| compound | symmetry | system | method | remark | incompressibility [GPa] | experiment |
|---|---|---|---|---|---|---|
| sodium yttrium sulfide | R-3m, no. 166 | - | WC | - | 48 | - |
| scheelite SrWO4 | I41/a | - | PET-OMAD-S (machine-learned potential) | - | 69 | bulk modulus 64 GPa |
| zinc-blende beryllium telluride | - | - | GGA-PBEsol | - | 60 | bulk modulus 66.8 GPa |
| HfPd2Si2 | I4/mmm | - | PET-OMAD-S (machine-learned potential) | doubtful: the cell is unstable against strain in DFT | 175 | - |
| ZrMoSi2 | R-3m | - | GGA-PBEsol | - | 150 | - |
| hcp Cd | P63/mmc | - | GGA-PBE | - | 51 | bulk modulus 46.7 GPa (hcp) |
| 3R-YCuO2 | - | - | GGA-PBEsol | - | 129 | - |
| AlBN2 | P-4m2, no. 115 | [001]–[100] shear strain: +1.5% | GGA-PBEsol | - | 270 | - |
| NaCl-type scandium monophosphide | - | - | r²SCAN | - | 102 | - |
| antifluorite disodium selenide | Fm-3m, no. 225 | at p = 2 GPa | GGA-PBEsol | - | 34 | - |
| B2NAs | P-4m2, no. 115 | - | GGA-PBEsol | - | 206 | - |
| CdZnTe2 | P-4m2 | - | PET-OMAD-S (machine-learned potential) | - | 43 | - |
| AgCuAl2 | P4/mmm, no. 123 | - | PET-OMat-S (machine-learned potential) | - | 92 | - |
| niobium monoarsenide | I4_1md, no. 109 | at p = 5 GPa | PET-OMAD-S (machine-learned potential) | - | 178 | NbAs (tetragonal, I41md): bulk modulus 180 GPa (high-pressure XRD) |
| LiAg | R-3m, no. 166 | - | PET-OMAD-S (machine-learned potential) | - | 48 | - |
| Al3P2As | P3m1 | - | PET-OMAD-S (machine-learned potential) | - | 78 | - |